Calculated properties

Calculations on AuAg3 (Pmm2) with hybrid DFT (HSE06) yield a calculated band gap of 0.0 eV.
Calculations on La2RhCuC (P4/mmm) (on the lattice of La2RhAuC) with r²SCAN+D3(BJ)+SOC yield a density of states within about 0.2 eV of the Fermi level of 0.407 states/eV per atom.
Calculations on CsIF$_6$ (R$\bar{3}$) with DFT (r2SCAN) yield a lattice constant a of 7.996 Å, a lattice constant c of 8.205 Å, a density of 4.099 g/cm³, a mean distance to the nearest neighbour of 2.139 Å, a shortest distance from F to its first shell of neighbours of 1.998 Å and a longest distance from F to its first shell of neighbours of 1.998 Å.
Calculations on In$_5$GaS$_8$ (I$\bar{4}$) with DFT (r2SCAN) yield a lowest optical phonon at the zone centre (negative if imaginary) of 25.35 cm⁻¹.
Calculations on HfTa$_2$CN$_2$ (I4mm) with DFT (PBEsol) yield a lowest optical phonon at the zone centre (negative if imaginary) of 109.2 cm⁻¹.
With PBEsol0, we obtain for K$_6$O$_2$S (P$\bar{3}$1m) (at 6 GPa) a lowest optical phonon at the zone centre (negative if imaginary) of -114.2 cm⁻¹.
Calculations on Al$_2$NP (Pmn2$_1$) (+1% biaxial strain in the (001) plane) with PET-MAD-S 1.6 (machine-learned potential) yield a mean lattice thermal conductivity at 300 K of 32.95 W/(m K) and a mean lattice thermal conductivity at 300 K with a single isotope of each element of 32.95 W/(m K).
With PET-OMAD-S (machine-learned potential), we obtain for TaIrSi (F$\bar{4}$3m) a volume of 17 Å³ per atom. In experiments on TaIrSi (Pnma), the volume is 14.64 Å³/atom (diffraction).